Computed values

Q: What does r²SCAN give for trigonal SrCd$_{2}$As$_{2}$ [P$\bar{3}$m1] ([0001] axis strained uniaxially by +1.6%) (remark: without LO-TO splitting)?
A: The top zone-centre optical mode is 166 1/cm.

Q: What does LDA+SOC give for orthorhombic plutonium (Pu) [Fddd] (remark: doubtful: it relaxed to a cell whose proportions differ from the given one's by over 8%; without LO-TO splitting)?
A: The top zone-centre optical mode is 191 1/cm.

Task: estimate the SevenNet-l3i5 (machine-learned potential) result for Sr4Ga6O12S [I-43m] (remark: without LO-TO splitting).
Answer: top zone-centre optical mode 746 1/cm

Q: What does MACE-MPA-0+D3(BJ) (machine-learned potential) give for monoclinic LiH$_{3}$NCl [P2$_{1}$] (remark: without LO-TO splitting)?
A: The top zone-centre optical mode is 3490 1/cm.

Q: What does PET-OMat-S+D3(BJ) (machine-learned potential) give for trigonal TeAsBr [P3m1] (remark: without LO-TO splitting)?
A: The top zone-centre optical mode is 235 1/cm.

Task: estimate the MACE-MPA-0 (machine-learned potential) result for rhombohedral Ru$_{3}$Ir$_{2}$Ni$_{2}$ [R$\bar{3}$m] (remark: without LO-TO splitting).
Answer: top zone-centre optical mode 209 1/cm

Q: What does GGA-PBEsol give for rhombohedral AlGa [R$\bar{3}$m] (remark: without LO-TO splitting)?
A: The top zone-centre optical mode is 262 1/cm.

Q: What does SevenNet-0 (machine-learned potential) give for tetragonal MgSc$_{2}$Fe [P4/mmm] (remark: without LO-TO splitting)?
A: The top zone-centre optical mode is 194 1/cm.

Task: estimate the PET-OMat-S (machine-learned potential) result for cubic Ba$_{2}$CdSeO$_{6}$ [Fm$\bar{3}$m] (remark: without LO-TO splitting).
Answer: top zone-centre optical mode 629 1/cm

Q: What does MACE-MPA-0 (machine-learned potential) give for rhombohedral Mg$_{2}$AlBiO$_{6}$ [R3] (remark: without LO-TO splitting)?
A: The top zone-centre optical mode is 599 1/cm.

Task: estimate the r2SCAN+D3(BJ) result for rhombohedral C$_{4}$Cl$_{3}$CoO$_{4}$Sn [R3] (remark: without LO-TO splitting).
Answer: top zone-centre optical mode 2164 1/cm

Q: What does PET-MAD-S 1.6 (machine-learned potential) give for monoclinic Sc$_{2}$Au$_{2}$Ag$_{3}$ [C2/m] (remark: without LO-TO splitting)?
A: The top zone-centre optical mode is 225 1/cm.

Q: What does GGA-PBEsol give for cubic LiLuNiSn [F$\bar{4}$3m] (remark: without LO-TO splitting)?
A: The top zone-centre optical mode is 387 1/cm.

Q: What does PET-OMat-S (machine-learned potential) give for rhombohedral Sr$_{4}$IrAg$_{3}$ [R$\bar{3}$m] (remark: without LO-TO splitting)?
A: The top zone-centre optical mode is 132 1/cm.

Q: What does PET-OMat-S (machine-learned potential) give for Pb2MgNSb [P4/mmm] (remark: without LO-TO splitting)?
A: The top zone-centre optical mode is 633 1/cm.

Q: What does SevenNet-l3i5 (machine-learned potential) give for rhombohedral Co$_{2}$Pd$_{3}$Ni$_{2}$ [R3m] (remark: without LO-TO splitting)?
A: The top zone-centre optical mode is 338 1/cm.

In experiments on unstrained Ba2YNbO6 (Fm-3m), the highest zone-centre phonon is 806 cm⁻¹ (powder, Raman).
Task: estimate the PET-OMAD-S (machine-learned potential) result for cubic barium yttrium niobate (Ba$_{2}$YNbO$_{6}$) [Fm$\bar{3}$m] (+2.4% biaxial strain in (001), no Poisson relaxation) (remark: without LO-TO splitting).
Answer: top zone-centre optical mode 746 1/cm

Q: What does GGA-PBEsol give for tetragonal Sc$_{4}$ZrFe$_{5}$ [P4/mmm] (remark: without LO-TO splitting)?
A: The top zone-centre optical mode is 274 1/cm.

Q: What does MACE-MPA-0 (machine-learned potential) give for orthorhombic LaPd$_{2}$P [Cmmm] (remark: without LO-TO splitting)?
A: The top zone-centre optical mode is 336 1/cm.

Task: estimate the PET-OMat-S (machine-learned potential) result for WNi7 [P-6m2] (remark: without LO-TO splitting).
Answer: top zone-centre optical mode 287 1/cm

Q: What does EAM (force field) give for trigonal Co$_{3}$PtNi$_{2}$ [P3m1] (remark: without LO-TO splitting)?
A: The top zone-centre optical mode is 306 1/cm.

Q: What does MACE-MPA-0 (machine-learned potential) give for monoclinic La$_{2}$TaNbN$_{4}$O$_{2}$ [Pm] (remark: without LO-TO splitting)?
A: The top zone-centre optical mode is 874 1/cm.

Q: What does PET-OMat-S (machine-learned potential) give for orthorhombic RuAu$_{4}$Cu$_{3}$ [Pmmm] (remark: without LO-TO splitting)?
A: The top zone-centre optical mode is 198 1/cm.

Q: What does MEAM (force field) give for monoclinic NiCu$_{9}$ [Cm] (remark: without LO-TO splitting)?
A: The top zone-centre optical mode is 239 1/cm.